Simulation summary

We ran LDA+SOC on Cu2Nb (I4/mmm) and found that its calculated Eg is 0.00 eV.
We ran PET-OMat-S (machine-learned potential) on trigonal BaSi2 (-1.2% axial strain in the [0001] direction) and found that its lowest zone-centre optic mode frequency (negative when imaginary) is 135.7 cm-1.
When Al3SrSi (I4mm) is calculated with HISS, the lowest zone-centre optic mode frequency (negative when imaginary) is 121.5 cm-1.
Experiment gives ZnCu2GeSe4 (I-42m) a volume of 21.73 Å³/atom (diffraction). When stannite ZnCu2GeSe4 (I-42m) is calculated with DFT (PBEsol), the mean atomic volume is 21.4 Å^3/atom.
When Ba4Mg2BiAsSb2 (Pm) is calculated with DFT (r2SCAN) (remark: without LO-TO splitting), the top zone-centre optical mode is 261 cm-1.
When Co2NiIn2 (R3m) (on the lattice of Co2NiAl2) is calculated with DFT (r2SCAN), the lowest zone-centre optic mode frequency (negative when imaginary) is 191.5 cm-1.
When LaCo2B2 (I4/mmm) at ambient pressure is measured, a = 3.616, c = 10.215 Å (powder, X-ray diffraction). We ran DFT (r2SCAN) on LaCo2B2 (I4/mmm) (at 6 GPa) and found that its cell parameter a is 3.546 Å, its lattice parameter c is 10.09 Å, its theoretical density is 7.293 g/cc, its mean NN distance is 2.173 Å, its shortest Co–neighbor distance in the first coordination shell is 1.961 Å and its longest Co bond length in the first coordination shell is 1.961 Å.
We ran r²SCAN+rVV10 on TiMo2S3Se3 (P3m1) and found that its calculated Eg is 0.00 eV.
We ran MACE-MPA-0 (machine-learned potential) on Ta2PdAu3 (P4mm) (remark: without LO-TO splitting) and found that its top zone-centre optical mode is 171 cm-1.
When CuPt4 (I4/mmm) is calculated with DFT (r2SCAN), the cell parameter a is 2.755 Å, the lattice parameter c is 19.18 Å, the theoretical density is 19.25 g/cc and the mean NN distance is 2.686 Å.
When Li2Ni3Ba (P6/mmm) is calculated with hybrid DFT (HSE06), the bulk modulus K is 56 GPa.
We ran DFT (r2SCAN) on MoNb4 (I4/m) (+0.5% (001) biaxial strain) and found that its out-of-plane strain normal to (001) is -0.533 %.
We ran DFT (r2SCAN) on Mg3RhAl3Si2 (P-62m) and found that its D(E) averaged from about 0.2 eV below to about 0.2 eV above EF is 0.365 states/eV per atom.
We ran PET-OMAD-S (machine-learned potential) on ordered AlP0.5As0.5 (P3m1) and found that its mean atomic volume is 21.6 Å^3/atom.
When Ta6O (C2/m) (+2.4% (001) biaxial strain) is calculated with hybrid DFT (HSE06), the calculated Eg is 0.00 eV.
We ran r²SCAN+rVV10 on Cd2MgSe2Te (Immm) and found that its D(E) averaged from about 0.2 eV below to about 0.2 eV above EF is 0.064 states/eV per atom.
When ordered In0.5Ga0.5P0.75Sb0.25 (Cmm2) is calculated with PET-OMat-S (machine-learned potential), the Debye temperature from elastic constants is 291.6 K.
When InAu2 (Fd-3m) is calculated with WC, the lowest zone-centre optic mode frequency (negative when imaginary) is -60.18 cm-1.
When AuTa4 (I4/m) is calculated with DFT (PBEsol), the bulk modulus K is 210 GPa.
We ran DFT (PBEsol) on RuFe2Nb9 (C2/m) (+1% (001) biaxial strain) (remark: without LO-TO splitting) and found that its top zone-centre optical mode is 268 cm-1.
We ran DFT (PBEsol) on Au4Zn2Al (I4/mmm) and found that its bulk modulus K is 129 GPa.
When ZnBaBO3F (P-6) ((11-20) plane strained biaxially by +3%, remaining dimensions unchanged) is calculated with DFT (r2SCAN), the mean NN distance is 1.795 Å, the shortest B–neighbor distance in the first coordination shell is 1.383 Å and the longest B bond length in the first coordination shell is 1.385 Å.
We ran DFT-LDA on InMnVH6 (P312) and found that its net spin moment is 0.00 Bohr magnetons per atom.
We ran SOGGA on InCu4La (Cmmm) and found that its mean atomic volume is 16.8 Å^3/atom.